* β-InSe, nanosheet, N = 2 layers: HSEsol computed band-gap energy 1.77 eV [expt.: bulk InSe (P63/mmc): band gap = 1.34 eV (single crystal, 17 K, optical absorption edge)]
* α-CsCl (Pm-3m, No. 221), (110)-oriented surface, t_film = 5.7 Å: PBE+D3(BJ) computed band-gap energy 4.41 eV [expt.: bulk CsCl (Pm-3m): band gap = 8.3 eV]